DFT results

Within GFN1-xTB (tight binding), ordered WSe₁.₇₅Te₀.₂₅ (Cm) (+0.8% uniaxial strain along [010]) is found to have a hole mass (harmonic mean over directions) of 0.961 m_e, an energy relative to the unstrained cell of 0.658 meV/atom and a uniaxial stress, positive in tension of 1.391 GPa.

Within GFN1-xTB (tight binding), γ-Si3N4 (Fd-3m) (+1% biaxial strain in the (001) plane, other dimensions held) is found to have an energy relative to the unstrained cell of 3.285 meV/atom and a mean in-plane stress, positive in tension of 5.698 GPa.

Ta₃SbO₁₀ (Pm) was studied in MACE-MPA-0 (machine-learned potential), where its volume equals 17.1 Å³ per atom.

V₅Cs₄O₁₂ (P-3m1) was studied in PBE+U, where its lattice constant a equals 5.903 Å and its lattice constant c equals 10.24 Å.

Within MACE-MPA-0+D3(BJ) (machine-learned potential), In2Ga2SSe3 (P3m1) (+2% biaxial strain in the (0001) plane, other dimensions held) is found to have an energy relative to the unstrained cell of 6.707 meV/atom and a mean in-plane stress, positive in tension of 1.918 GPa.

Within DFT (PBE), rock-salt BaS (Fm-3m) (+1.5% biaxial strain in the (001) plane, other dimensions held) is found to have a hole mass (harmonic mean over directions) of 0.598 m_e.

Within PET-OMat-S (machine-learned potential), Ga₂Sc₈YLaN₁₂ (C2/m) (remark: without LO-TO splitting) is found to have a top optical phonon of 715 cm⁻¹.

Within DFT (PBEsol), ordered Hf₀.₂₅Zr₀.₇₅O₂ (Amm2) is found to have a longest distance from Zr to its first shell of neighbours of 2.078 Å.

Within r2SCAN+D3(BJ), ordered Sn₀.₂₅Ge₀.₅Si₀.₂₅O₂ (C2/m) (+3% biaxial strain in the (001) plane, other dimensions held) is found to have a hole mass (harmonic mean over directions) of 1.472 m_e.

Within SevenNet-l3i5+D3(BJ) (machine-learned potential), TaLiO₃ (Cmcm) is found to have an energy of formation of -2.55 eV per atom. In the lab, TaLiO3 (rhombohedral, R3c) shows a formation enthalpy of -1416 kJ/mol (powder, 298 K, oxide melt solution calorimetry with thermochemical cycle).

chlorargyrite (AgCl) (+1.12% shear strain between [110] and [001]) was studied in RPBE+D3, where its energy relative to the unstrained cell equals 0.030 meV/atom and its shear stress equals 0.037 GPa.

Sn2C3Si3 (Pm) was studied in DFT (PBEsol) (remark: doubtful: it includes the strain energy of another functional's geometry), where its energy of formation equals 0.66 eV per atom.

Within DFT (PBE), ordered In₀.₅Al₀.₅As₀.₈₇₅Sb₀.₁₂₅ (Pm) (+1% biaxial strain in the (001) plane) is found to have an energy relative to the unstrained cell of 1.395 meV/atom and a mean in-plane stress, positive in tension of 0.811 GPa.

Within DFT (PBEsol), normal spinel TiMg₂O₄ is found to have a calculated band gap of 4.55 eV.

Within DFT (PBEsol), Ag₃Li₃F₅Br (P3m1) is found to have a volume of 12.2 Å³ per atom.

ordered GeSe₀.₅Te₀.₅ (P4/mmm) was studied in MACE-MPA-0 (machine-learned potential), where its shear modulus (Hill average) equals 32.12 GPa, its Young's modulus (Hill average) equals 80.86 GPa, its elastic constant C11 equals 98.26 GPa, its elastic constant C12 equals 60.71 GPa, its elastic constant C13 equals 9.41 GPa and its elastic constant C33 equals 147.3 GPa.

FeMnPb₂O₆ (P4/mmm) was studied in DFT (PBE), where its density of states within about 0.2 eV of the Fermi level equals 0.352 states/eV per atom, its spin polarisation near the Fermi level equals 45.09 % and its largest spin moment on one atom equals 2.943 μB.

Within PET-OMAD-S+D3(BJ) (machine-learned potential), ordered Ga₀.₇₅Al₀.₂₅P₀.₇₅Sb₀.₂₅ (P3m1) (+3% biaxial strain in the (10-10) plane) is found to have a volume of 22.2 Å³ per atom.

SnGe₄Si (P3m1) was studied in GFN1-xTB (tight binding), where its elastic constant C44 equals 27.81 GPa, its Poisson's ratio (Hill average) equals 0.316, its Vickers hardness (empirical estimate) equals 4.268 GPa, its longitudinal speed of sound in a polycrystal equals 4.667 km/s, its transverse speed of sound in a polycrystal equals 2.422 km/s and its elastic Debye temperature equals 275.6 K.

Within SCAN, PbCu₂O₂ (C2/c) (-2.25% biaxial strain in the (010) plane, other dimensions held) is found to have a calculated smallest direct gap of 0.783 eV. When unstrained PbCu2O2 (C2/c) is measured, the band gap is 1.7 eV (powder, optical measurement).

Within GFN1-xTB (tight binding), MoWNbS₆ (Cm) (-1% biaxial strain in the (100) plane) is found to have a volume of 16.5 Å³ per atom.

Within DFT (LDA), Ni₃CoGe₄ (Pm) (-2% uniaxial strain along [001]) is found to have a density of states within about 0.2 eV of the Fermi level of 0.338 states/eV per atom.

A 2D sheet of GeNBr (on the lattice of TiNBr) was studied in DFT (PBE), where its mean distance to the nearest neighbour equals 2.214 Å, its height between the outermost atoms equals 5.553 Å and its mean distance from the Ge site to its 4 nearest neighbours equals 2.040 Å.

ordered NiSi₀.₇₅Ge₀.₂₅ (Pm) (+3% uniaxial strain along [100], other dimensions held) was studied in DFT (PBE) (remark: doubtful: the k-mesh, or the interpolation on it, may be too coarse), where its density of states within about 0.2 eV of the Fermi level equals 0.282 states/eV per atom.

ZnFe₂LiAs₂ (P4mm) was studied in MACE-MPA-0 (machine-learned potential), where its shear modulus (Hill average) equals 36.19 GPa, its Young's modulus (Hill average) equals 95.86 GPa, its elastic constant C11 equals 145.1 GPa, its elastic constant C12 equals 57.97 GPa, its elastic constant C13 equals 64.62 GPa and its elastic constant C33 equals 155.5 GPa.

half-Heusler MnNiSb (F-43m) (+2.4% uniaxial strain along [001], other dimensions held) was studied in DFT (PBE), where its density of states within about 0.2 eV of the Fermi level equals 0.268 states/eV per atom, its mean Fermi velocity equals 7.556 10⁵ m/s, its spin polarisation near the Fermi level equals 88.61 %, its largest spin moment on one atom equals 3.714 μB, its energy relative to the unstrained cell equals 4.649 meV/atom and its uniaxial stress, positive in tension equals 3.639 GPa. When unstrained MnNiSb (F-43m) is measured, the ordered moment is 3.79 μB (for Mn, at 15 K, by polarised neutron scattering).

Si2CGe (Pmn21) (-0.75% biaxial strain in the (001) plane) was studied in GFN1-xTB (tight binding) (remark: doubtful: it relaxed to a cell whose proportions differ from the given one's by over 8%), where its volume equals 16.1 Å³ per atom.

Within DFT (PBEsol), TaAlPb₂O₆ (P4/mmm) (remark: doubtful: it includes the strain energy of another functional's geometry) is found to have an energy of formation of -2.44 eV per atom.

Ru₃LaSi₂ (P6/mmm) (+1.5% biaxial strain in the (0001) plane) was studied in DFT (PBE), where its volume equals 17.1 Å³ per atom. Measurements on unstrained Ru3LaSi2 (P63/m) find a volume of 16.55 Å³/atom (diffraction).

Within DFT (PBEsol), HfMo3N4 (C2/m) (+1.2% uniaxial strain along [100]) is found to have a volume of 10.3 Å³ per atom.

Within DFT (r2SCAN), AgIn₂Au₃ (C2/m) (at 4 GPa) is found to have a volume of 18.7 Å³ per atom.

Within DFT (r2SCAN), AlTi₂La₃O₉ (P4/mmm) is found to have a volume of 11.8 Å³ per atom.